Calculations on a (100) slab of ordered AgTe0.5S0.5 in Cmc2_1 (11.1 Å thick film) with r2SCAN+rVV10 yield an ionization potential of 5.02 eV.
With r2SCAN+D3(BJ), we obtain for a nanosheet of PtHfSe2Te2 in Cm (2L) a cleavage energy E_cl of 0.39 J/m².
Calculations on Ir4Re in I4/m with MACE-MPA-0 (machine-learned potential) yield an elastic stiffness constant C44 of 267.3 GPa, a Voigt-Reuss-Hill Poisson ratio ν_VRH of 0.254, a polycrystalline longitudinal sound velocity of 5.712 km s⁻¹, a polycrystalline shear wave velocity of 3.278 km s⁻¹ and an elastic Debye temperature θ_D of 444.5 K.
With r2SCAN+rVV10+SOC, we obtain for the (100) surface of LaCuAuGe2 in I-4m2 (8.5 Å film) a surface formation energy of 1.46 J/m².
With HSE06 hybrid DFT, we obtain for a (10-10) slab of Ir2LaMgGe2 in P-3m1 (7.5 Å thick film) (remark: doubtful) an electronic DOS in a window of about ±0.2 eV centered on the Fermi energy of 0.571 states/eV per atom.
With HSE06 hybrid DFT, we obtain for Pb-site Al (next to 6 Te) in Sn3Pb3SeTe5 in P2/m (1 out of 6) (remark: doubtful: it includes the strain energy of another functional's geometry) a ΔE_sub of 0.79 eV.
Calculations on a (10-10) slab of Cs2Sb2Al2O7 in P-3m1 (9.9 Å thick film) with BLYP yield a computed E_g of 0.93 eV.
With vdW-DF3-opt1, we obtain for a (010) slab of ordered In0.5Ga0.5S in P2_1/m (11.0 Å thick film) an E_vac − E_CBM of 3.82 eV.
With HSE06 hybrid DFT, we obtain for vanadium-site Nb (site 3 of 3) in Al2WV3C2 in P3m1 (1 out of 12) an electronic DOS in a window of about ±0.4 eV centered on the Fermi energy of 0.422 states/eV per atom.
Calculations on a nanosheet of Sn2VSe6 in C2/m (2L) with BEEF-vdW yield a net magnetization of 0.11 μ_B/atom.
Calculations on a neutral Hg-on-Zn antisite defect (site 2 of 3) in Zn3Hg3CdTe7 in R3m (42-atom simulation cell, with respect to the elemental phases) with PET-OMAD-S (machine-learned potential) yield a ΔE_f of 0.45 eV.
Calculations on Pd-site Ni in PdYGe2 in C2/m (1 out of 8) with MACE-MPA-0 (machine-learned potential) yield a ΔE_sub of 0.21 eV.
Calculations on AlMn2W in Fm-3m with GGA-PBEsol yield a unit cell dimension a of 5.845 angstrom, a volumetric mass density of 10.66 g/cm³, an average distance from each atom to its closest neighbor of 2.531 angstrom and a shortest interatomic distance of 2.531 angstrom.
With r2SCAN meta-GGA, we obtain for a neutral Co vacancy (next to 4 Al and 4 Ga) in Co4GaAl3 in Pmmm (32-atom cell) an electronic DOS in a window of about ±0.4 eV centered on the Fermi energy of 0.376 states/eV per atom.
Calculations on the (101) surface of HfZr2Ga2 in P4/mbm (11.5 Å film) with GGA-PBEsol yield a work function of 3.76 eV.
Calculations on Co2Yb in Fd-3m with GGA-PBEsol (remark: doubtful) yield a unit cell dimension a of 6.881 angstrom. In experiments on it, a = 7.12 Å (diffraction).
With PET-MAD-S 1.6 (machine-learned potential), we obtain for Zn2Ag2MgSr in P-3m1 a softest optical mode frequency at q = 0 (negative if unstable) of 59.72 cm^-1.
With sX-LDA, we obtain for ordered Cd0.5Hg0.5S in Pna2_1 a computed smallest valence-to-conduction band gap at the same k-point of 1.005 eV.
Calculations on Ni5PtPdCo2 in Cm with HSE06 hybrid DFT (remark: doubtful: the cell isn't fully relaxed) yield a computed E_g of 0.00 eV.
Calculations on a (110) slab of CuPdSr2As4 (with a thickness of about 8 Å, orientation given in the ordered crystal's own axes) with GGA-PBEsol yield an electronic DOS in a window of about ±0.2 eV centered on the Fermi energy of 0.448 states/eV per atom.
Calculations on Ga2AlAs2Sb in P3m1 with DFT-LDA yield a computed HOMO-LUMO gap of 0.000 eV.
With r2SCAN meta-GGA, we obtain for a (100) slab of AlBAs2 in P-4m2 (16.4 Å thick film) an E_vac − E_CBM of 4.47 eV.
Calculations on P-site Mo in PH4I in P4/nmm (1 out of 8) with SevenNet-0+D3(BJ) (machine-learned potential) yield a ΔE_sub of 1.42 eV.
With DFT-LDA, we obtain for chalcopyrite lithium gallium telluride a volume per atom of 28.2 Å^3/atom.